Simulation summary

Q: What does r2SCAN+rVV10 give for Pt2B (P63/mmc)?
A: The cell volume per atom is 12.7 A^3/atom.

Task: estimate the BEEF-vdW result for Pd(IO3)2 (Pbca).
Answer: cell volume per atom 17.7 A^3/atom
Measurements on Pd(IO3)2 (Pbca) find a volume of 14.76 Å³/atom (293 K, diffraction).

Task: estimate the rVV10 result for lutetium monosilicide (Cmcm, No. 63).
Answer: cell volume per atom 20.1 A^3/atom

Q: What does r2SCAN+rVV10 give for KEuPSe4 (P21/m, No. 11)?
A: The cell volume per atom is 28.4 A^3/atom.
When it is measured, the volume is 29.30 Å³/atom (173 K, diffraction).

Q: What does MS2 give for lithium tungstate (R-3, No. 148)?
A: The cell volume per atom is 13.5 A^3/atom.
In experiments on it, the volume is 13.61 Å³/atom (diffraction).

Q: What does B3LYP give for hexagonal rhenium diboride?
A: The cell volume per atom is 9.2 A^3/atom.
Measurements on ReB2 (P63/mmc) find a volume of 9.08 Å³/atom (diffraction).

Task: estimate the MS2 result for CdCl2-type nickel iodide (R-3m, No. 166).
Answer: cell volume per atom 31.0 A^3/atom

Task: estimate the r2SCAN result for CrSb2 (Pnnm).
Answer: cell volume per atom 23.4 A^3/atom
In the lab, CrSb2 (Pnnm) shows a volume of 22.59 Å³/atom (diffraction).